First-principles data

PBEsol gives MgBe3H4F4 (space group C2) a volume of 12.3 Å³ per atom.
PET-OMat-S (machine-learned potential) predicts that hexagonal Mn3Ge (space group No. 194) (-1.2% biaxial strain in the (11-20) plane) has a volume of 11.4 Å³ per atom.
PBEsol predicts that FrTl2NbSe3S (space group No. 8) has a volume of 32.5 Å³ per atom.
r2SCAN+rVV10 gives Hf2SSe2Te (space group P3m1) a volume of 26.1 Å³ per atom.
LDA predicts that SbSeO (space group No. 139) has a volume of 18.4 Å³ per atom.
MACE-MPA-0 (machine-learned potential) predicts that Ba2PbGeO6 (space group P21) has a volume of 19.4 Å³ per atom.
SevenNet-l3i5 (machine-learned potential) gives Cd7S4TeSe2 (space group No. 8) a volume of 28.5 Å³ per atom.
PBEsol predicts that RuGe2 (space group No. 140) has a volume of 15.3 Å³ per atom.
Experimentally, Si2N2O (Cmc21) has a volume of 11.76 Å³/atom (diffraction). MS-PBEl gives sinoite (Si2N2O) a volume of 12.1 Å³ per atom.
LDA gives NaCaLaF6 (space group No. 143) (-3% biaxial strain in the (0001) plane) a volume of 12.1 Å³ per atom.
PET-OMat-S (machine-learned potential) predicts that HfZr2NbN4 (space group No. 156) has a volume of 11.7 Å³ per atom.
r2SCAN gives SnGe (space group Cm) a volume of 28.9 Å³ per atom.
r2SCAN+SOC predicts that Cu2Ag2Al (space group No. 139) has a volume of 14.3 Å³ per atom.
MACE-MPA-0 (machine-learned potential) predicts that MgScTi (space group P4/nmm) has a volume of 21.3 Å³ per atom.
PET-OMat-S+D3(BJ) (machine-learned potential) predicts that Al5BN6 (space group No. 157) (+2% uniaxial strain along [0001]) has a volume of 9.7 Å³ per atom.
LDA predicts that Al4AsS3 (space group No. 139) has a volume of 16.7 Å³ per atom.
optPBE-vdW predicts that Ti2ZrS3Se3 (space group No. 156) (at 2 GPa) has a volume of 21.3 Å³ per atom.
r2SCAN gives Mg3PCl3 (space group No. 221) a volume of 20.1 Å³ per atom.
In the lab, Al2Se3 (Cc) shows a volume of 24.63 Å³/atom (diffraction). r2SCAN gives Al2Se3 (space group No. 109) a volume of 27.9 Å³ per atom.
AM05 predicts that ordered Cd0.6Zn0.4Se0.4Te0.6 (space group No. 160) has a volume of 30.0 Å³ per atom.
optB88-vdW gives NbW2S4Te2 (space group No. 8) a volume of 21.6 Å³ per atom.
PET-OMAD-S (machine-learned potential) gives epsilon-FeSi a volume of 10.7 Å³ per atom.
PET-MAD-S 1.6 (machine-learned potential) predicts that Na2PbHgCl6 (space group No. 146) has a volume of 27.0 Å³ per atom.
In experiments on unstrained Sn (I41/amd), the volume is 27.05 Å³/atom (diffraction). MS-B86bl predicts that beta-Sn (+1% uniaxial strain along [100]) has a volume of 27.3 Å³ per atom.
rSCAN gives ordered Sr0.75Ca0.25S (space group No. 221) a volume of 26.5 Å³ per atom.
AM05 predicts that Au2AsPO8 (space group C2) (remark: doubtful: it relaxed to a cell whose proportions differ from the given one's by over 8%) has a volume of 15.0 Å³ per atom.
MACE-MPA-0 (machine-learned potential) predicts that ordered W0.5Mo0.5Si2C3 (space group No. 156) has a volume of 11.2 Å³ per atom.
MACE-MPA-0 (machine-learned potential) predicts that MgLaCd2 (space group No. 225) has a volume of 25.8 Å³ per atom.
r2SCAN predicts that ordered Mg0.5Hg0.5Se0.25Te0.75 (space group No. 115) has a volume of 33.1 Å³ per atom.
Experimentally, CuInS2 (I-42d) has a volume of 21.20 Å³/atom (diffraction). PBEsol predicts that CuInS2 (space group No. 160) has a volume of 20.7 Å³ per atom.
r2SCAN predicts that NbZr2C (space group Cmcm) has a volume of 16.8 Å³ per atom.
SCAN+rVV10 gives AlNbO4 (space group No. 65) (+3% uniaxial strain along [100]) a volume of 10.5 Å³ per atom.